Task: estimate the PBEsol result for Ru4CuAl5 [P-6m2, hexagonal].
Answer: volume 13.7 Å³/atom

Task: estimate the PET-OMAD-S (machine-learned potential) result for BeMgCd2Te4 [Cm].
Answer: volume 30.7 Å³/atom

Q: What does SevenNet-0 (machine-learned potential) give for Sr2AgCuAs2 [P-6m2, hexagonal]?
A: The volume is 24.3 Å³/atom.

Task: estimate the PET-OMAD-S (machine-learned potential) result for hafnon (HfSiO4).
Answer: volume 10.7 Å³/atom
Measurements on it find a volume of 10.73 Å³/atom (diffraction).

Q: What does CHGNet 0.3.0 (machine-learned potential) give for Ni2Ga2Sn [P-3m1, trigonal]?
A: The volume is 15.7 Å³/atom.

Q: What does LDA give for Ga5P3As2 [Cm] (at 2 GPa)?
A: The volume is 20.4 Å³/atom.

Task: estimate the vdW-DF2 result for Mg3Hf2ZrPd6 [Immm, orthorhombic].
Answer: volume 18.5 Å³/atom

Q: What does PET-OMat-S (machine-learned potential) give for MgCd4TeS4 [Imm2]?
A: The volume is 27.4 Å³/atom.

Q: What does rSCAN give for HfRu2Cd [P4/mmm, tetragonal]?
A: The volume is 16.4 Å³/atom.

Task: estimate the LDA result for YCo2Ag [P4/mmm].
Answer: volume 14.7 Å³/atom

Q: What does r2SCAN give for FrBe2BO3F2 [R32] (+1% biaxial strain in the (0001) plane)?
A: The volume is 14.2 Å³/atom.

Task: estimate the SevenNet-0 (machine-learned potential) result for Ta2NbRu6Pt3 [C2/m, monoclinic].
Answer: volume 15.2 Å³/atom

Task: estimate the PBEsol+D3 result for OF2 [I4_1/amd, tetragonal] (at 2 GPa).
Answer: volume 12.7 Å³/atom

Task: estimate the BEEF-vdW result for stannite Cu2ZnSiTe4 [I-42m, tetragonal].
Answer: volume 28.0 Å³/atom

Task: estimate the r2SCAN result for PbO2 [I4/m, tetragonal] (-1.5% uniaxial strain along [110]).
Answer: volume 17.6 Å³/atom
As measured, unstrained PbO2 (P42/mnm) has a volume of 13.88 Å³/atom (diffraction).

Q: What does PBEsol give for HfZnAl2 [Cmmm, orthorhombic]?
A: The volume is 16.2 Å³/atom.